Calculated properties

With DFT (LDA), we obtain for Al1 Bi2 Ga2 P1 in I-4m2 (remark: doubtful: it includes the strain energy of another functional's geometry) a heat of formation of 0.0 eV/atom.
With mBEEF, we obtain for H4 La4 S2 Se1 Te1 in C2/m (+2.4% biaxial strain in the (001) plane, other dimensions held) a theoretical smallest direct gap of 2.584 eV.
Experiment gives CdO (Fm-3m) a volume of 12.94 Å³/atom (diffraction). With mBEEF, we obtain for CdO (cadmium monoxide) in I4/m a mean atomic volume of 20 Å³ per atom.
Calculations on Cu1 La1 Mg1 P2 in P3m1 with r²SCAN+SOC yield a heat of formation of -1.1 eV/atom.
With DD-RSH-CAM, we obtain for Ga1 N3 Sc2 in I4/mmm (+2% biaxial strain in the (001) plane) a theoretical smallest direct gap of 1.865 eV.
With r²SCAN+D3(BJ)-ATM, we obtain for Br2 Li1 Rb1 in Immm (at 3 GPa) a lowest ω_opt(Γ) (< 0 if imaginary) of 48.33 1/cm, a direction-averaged optical dielectric constant of 2.812 and an isotropically averaged refractive index n(λ → ∞) of 1.677.
Calculations on GdOF (gadolinium oxide fluoride) in R-3m with mTASK yield a largest local spin magnetic moment μ_spin of 6.773 Bohr magnetons.
Calculations on In3TiAl2Sb6 in Pmm2 with HISS yield a mean atomic volume of 32 Å³ per atom.
With DFT (LDA), we obtain for chalcopyrite magnesium silicon nitride in I-42d (at 10 GPa) a mean atomic volume of 10 Å³ per atom.
Calculations on YAl2 (yttrium dialuminide) in P6/mmm (-2% biaxial strain in the (0001) plane) with DFT (r2SCAN) (remark: without LO-TO splitting) yield an ω_max(Γ) of 405 1/cm.
Calculations on CrF4 in P21/c with optB86b-vdW yield a magnetic moment of 0.4 μB/atom.
Calculations on RhSn2 in I4/mcm (+1% biaxial strain in the (110) plane) with MACE-MPA-0 (machine-learned potential) (remark: without LO-TO splitting) yield an ω_max(Γ) of 153 1/cm.
Calculations on C1 Hf2 in R-3m with DFT (LDA) yield a D(E) averaged from about 0.2 eV below to about 0.2 eV above EF of 0.509 states/eV per atom and a Fermi velocity averaged over the Fermi surface of 4.100 10⁵ m/s.
With HSE12s, we obtain for Au2 Sb1 Sn1 in R-3m a mean atomic volume of 23 Å³ per atom.
With r²SCAN0, we obtain for Sb2Se2Te in R3m (remark: doubtful: the step to a band edge, which was taken from another method's bands, may not hold here) a theoretical smallest direct gap of 0.833 eV.
With DFT (r2SCAN), we obtain for N6 Sc1 Y5 in C2/m (remark: doubtful) a conduction-band effective mass of 0.21 m_e.
Calculations on Al1 Rh2 Zn1 in Fm-3m (-1% uniaxial strain along [001]) with DFT (LDA) yield a D(E) averaged from about 0.2 eV below to about 0.2 eV above EF of 0.271 states/eV per atom, a Fermi velocity averaged over the Fermi surface of 7.883 10⁵ m/s, a strain energy Es of 0.923 meV/atom and a longitudinal stress in uniaxial tension (+) or compression (−) of -2.434 GPa.
With DFT-PBEsol, we obtain for Rh1 Sc2 Zn3 in R-3m a ρλ figure of merit for basal-plane transport of 10.32 10⁻¹⁶ Ω m², a ρ0λ along c of 12.12 10⁻¹⁶ Ω m², a νH of 0.307, a longitudinal wave velocity of the polycrystalline aggregate of 5.269 km/s, a transverse acoustic velocity vT in polycrystalline form of 2.781 km/s and a Debye temperature (elastic) of 368.2 K.
Experimentally, TiB2 (P6/mmm) has a formation enthalpy of -71 kcal/mol (C32, hexagonal). With DFT (r2SCAN), we obtain for AlB2-type titanium diboride a heat of formation of -1.1 eV/atom.
With hybrid DFT (HSE06), we obtain for Ta2 V1 in P4/nmm a D(E) averaged from about 0.4 eV below to about 0.4 eV above EF of 1.048 states/eV per atom.
Calculations on WSi3O8 in Immm with hybrid DFT (HSE06) yield a mean atomic volume of 9 Å³ per atom.
Calculations on Al2 As1 Ga2 Sb3 in Cm (on the lattice of Ga2Al2PSb3) with PET-OMat-S (machine-learned potential) (remark: without LO-TO splitting) yield an ω_max(Γ) of 333 1/cm.
Calculations on Pd2PtSn4 in C2/m with SG4 yield a theoretical band-gap energy of 0.0 eV.
With HISS, we obtain for LaMg3 in P63/mmc a D(E) averaged from about 0.2 eV below to about 0.2 eV above EF of 0.738 states/eV per atom.
Calculations on TiSiO4 (titanium orthosilicate) in I-4 (+3% biaxial strain in the (001) plane) with DFT (LDA) yield a strain energy Es of 9.384 meV/atom and a mean in-plane stress σ∥ (positive = tensile) of 2.563 GPa.
With SevenNet-0 (machine-learned potential), we obtain for Ag1 Cu4 Nb1 in F-43m a mean atomic volume of 14 Å³ per atom.
With rVV10, we obtain for Mg2 P4 Pb1 Si1 in I-4 a c13 of 47.47 GPa, a c33 of 76.12 GPa, a c44 of 38.55 GPa, a νH of 0.296, a longitudinal wave velocity of the polycrystalline aggregate of 5.215 km/s and a transverse acoustic velocity vT in polycrystalline form of 2.808 km/s.
With DFT (r2SCAN), we obtain for Cl4 La4 S1 Se3 in Pm (remark: without LO-TO splitting) an ω_max(Γ) of 244 1/cm.
Calculations on MgB2GeN4 in I-42m with DFT-PBEsol yield a lowest ω_opt(Γ) (< 0 if imaginary) of 311.7 1/cm, a direction-averaged optical dielectric constant of 5.418, an isotropically averaged refractive index n(λ → ∞) of 2.328 and an extraordinary minus ordinary refractive index of 0.102.
Measurements on Al0.5Ga0.5N (alloy, P63mc) find an electron mobility of 74 cm²/(V s) (film, 4.4e+18 carriers per cm³, n-type, Si-In co-doped) and an electron mobility of 33.6 cm²/(V s) (film, doped, 1.4e+18 carriers per cm³, 295 K, Hall mobility, van der Pauw Hall effect). Measurements on Al0.5Ga0.5N (alloy, wurtzite, P63mc) find a hole mobility of 2.7 cm²/(V s) (film, 2.2e+17 carriers per cm³, p-type, Mg-doped, on AlN/sapphire template). With PBEsol on HSE06 bands + SOC, we obtain for CuAu-ordered GaAlN2 in P-4m2 (at 5 GPa) a direction-averaged μe at room temperature of 966.5 cm²/(V s), a basal-plane component of the electron mobility tensor at room temperature of 1064 cm²/(V s), a 300 K electron mobility along the crystallographic c-axis of 771.3 cm²/(V s), an orientation-averaged mobility of holes at room temperature of 71.35 cm²/(V s), a hole mobility within the (001) plane at room temperature of 75.55 cm²/(V s) and a hole mobility along the c axis at room temperature of 62.95 cm²/(V s).
Calculations on Cd1 Cu1 O1 S1 in P4/nmm (+0.75% biaxial strain in the (100) plane) with SevenNet-0 (machine-learned potential) yield a mean atomic volume of 16 Å³ per atom.
Experimentally, Hf1 Ir1 (phase not stated) has a formation enthalpy of -196.1 kJ/mol, or -1.016 eV/atom (crystal structure not reported). Calculations on Hf1 Ir1 in P4/mmm with PET-MAD-S 1.6 (machine-learned potential) yield a heat of formation of -1.0 eV/atom.